With DFT-r2SCAN, we obtain for Sr4Au9In13 (P-6m2) a ΔE_f of -0.56 eV atom⁻¹.

Calculations on Ru2ThB2(110) (Fddd, No. 70) with DFT-r2SCAN yield a surface energy per unit area of 1.98 J/m².

Calculations on Os2NaP2 (I4/mmm, No. 139) (compare: mixture) with DFT-PBE yield an equilibrium volume V_0 (GGA-PBE) of 16.02 Å3/atom and a GGA-PBE formation energy E_form of -0.336 eV atom⁻¹.

With r2SCAN+U, we obtain for CeYb4O5 (R-3m) a ΔE_f of -3.23 eV atom⁻¹.

With r2SCAN+rVV10, we obtain for Al3UC3 (P63/mmc, No. 194) a D_calc of 6.76 g/cm^3, an E_hull (compound itself excluded from the hull) of -51 meV per atom, a cohesive energy of 6.09 eV atom⁻¹ and a D(E_F) of 0.19 per eV per atom.

Calculations on Hf2Co3NiSi4 (P-4m2) with DFT-r2SCAN yield a total magnetic moment per atom of 0.00 μB per atom.

Calculations on NiFe4P (Cmcm, No. 63) with DFT-r2SCAN yield a total magnetic moment per atom of 1.78 μB per atom.

Calculations on WSbO5F (Cc) with DFT-r2SCAN yield a volume of 17.1 Å3/atom.

Calculations on InBaHO2 (P4/mmm, No. 123) with DFT-HSE06 yield a theoretical direct gap E_g^dir of 2.62 eV.

With DFT-r2SCAN, we obtain for YGdH4 (P4/mmm, No. 123) a maximum on-site magnetic moment of 6.90 μB, a volume magnetization μ_0M of 0.00 T, a magnitude of the spin polarisation of the Fermi-level density of states of 0.0 % and an energy by which FM order is favored over the best competing order of -4 meV per magnetic atom.

With DFT-HSE06, we obtain for Ti2O7S (F222, No. 22) a total magnetic moment per atom of 0.00 μB per atom.

Calculations on NaBaScBr6 (P-31c) with DFT-PBE yield a D_calc of 3.54 g/cm^3, an E_hull (compound itself excluded from the hull) of 32 meV per atom and a cohesive energy of 3.56 eV atom⁻¹.

Calculations on Hg4Bi5 (R-3m) with DFT-r2SCAN yield a ΔE_f of 0.11 eV atom⁻¹.

With DFT-r2SCAN, we obtain for SnCdK2 (Cmcm, No. 63) a volume of 37.8 Å3/atom.

With DFT-PBE, we obtain for GaTiZr (P63/mmc, No. 194) a ΔE_f of -0.38 eV atom⁻¹.

With HSEsol, we obtain for CuAgCs2Br6 (I4/mmm, No. 139) a ΔE_f of -1.02 eV atom⁻¹.

With r2SCAN+U, we obtain for InFeCuO4 (Cm, No. 8) a theoretical direct gap E_g^dir of 0.83 eV.

With DFT-HSE06, we obtain for NbEuO4 (I41/a, No. 88) a theoretical band gap E_g of 3.38 eV. In experiments on NbEuO4 (monoclinic fergusonite, C2/c), the band gap is 4.73 eV (powder, UV-vis diffuse reflectance).

With r2SCAN+U+rVV10, we obtain for TlVHBr2 (C2) a maximum on-site magnetic moment of 1.90 μB, a volume magnetization μ_0M of 0.00 T and an energy by which FM order is favored over the best competing order of -170.4 meV per magnetic atom.

Calculations on Be9Li2H20 (I-4, No. 82) with DFT-r2SCAN yield a volume of 8.2 Å3/atom.

Calculations on Mn6SiBC2 (Pmma) with DFT-r2SCAN yield a total magnetic moment per atom of 1.47 μB per atom.

With DFT-r2SCAN, we obtain for filled skutterudite Fe4CaP12 a total magnetic moment per atom of 0.10 μB per atom.

With DFT-PBE, we obtain for TmCuP2Se6 (P31c) a volume of 28.6 Å3/atom.

With DFT-r2SCAN, we obtain for CsV4Sb12 (Im-3) a volume of 27.1 Å3/atom.

Calculations on CrCaNaF6 (P6322, No. 182) with DFT-PBEsol (remark: the magnetic order is undecided) yield a maximum on-site magnetic moment of 2.34 μB, a volume magnetization μ_0M of 0.29 T and an energy by which FM order is favored over the best competing order of 0.0 meV per magnetic atom.

Calculations on CsRbNi2F6 (Fm-3m) with DFT-HSE06 yield a total magnetic moment per atom of 0.00 μB per atom.

With r2SCAN+U, we obtain for LiMnF4 (P-1) a ΔE_f of -2.89 eV atom⁻¹.

With r2SCAN+U, we obtain for Tc2W2Pb3O13 (Fmm2, No. 42) a maximum on-site magnetic moment of 1.36 μB, a volume magnetization μ_0M of 0.00 T, a magnitude of the spin polarisation of the Fermi-level density of states of 0.0 % and an energy by which FM order is favored over the best competing order of -333 meV per magnetic atom.

Calculations on V2BiLuO8 (I-4m2, No. 119) with DFT-HSE06 yield a theoretical direct gap E_g^dir of 4.21 eV.

Calculations on MgMnSbF7 (P1) with PET-OMat, harmonic (on a structure that the potential relaxed and DFT didn't) yield a lowest zone-center optical phonon frequency (MLIP, imaginary shown as negative) of 66 cm⁻¹, a highest zone-centre mode wavenumber from an ML force field neglecting LO/TO splitting of 543 cm⁻¹, a lowest vibrational wavenumber among modes that double the unit cell (machine-learned force field, negative when imaginary) of 24 cm⁻¹, a largest imaginary phonon frequency from a machine-learning potential (given as negative, 0 if none) of 0 cm⁻¹, a MLIP maximum phonon frequency of 571 cm⁻¹ and an average phonon frequency from a machine-learning interatomic potential of 251 cm⁻¹.

Calculations on Fe3Cs4F10 (Cmce, No. 64) with r2SCAN+U yield a maximum on-site magnetic moment of 3.47 μB, a volume magnetization μ_0M of 0.00 T and an energy by which FM order is favored over the best competing order of -9 meV per magnetic atom.

Calculations on BiTiZr (I4/mmm, No. 139) with DFT-r2SCAN yield an elastic shear modulus of 26 GPa and a Young's modulus of 72 GPa.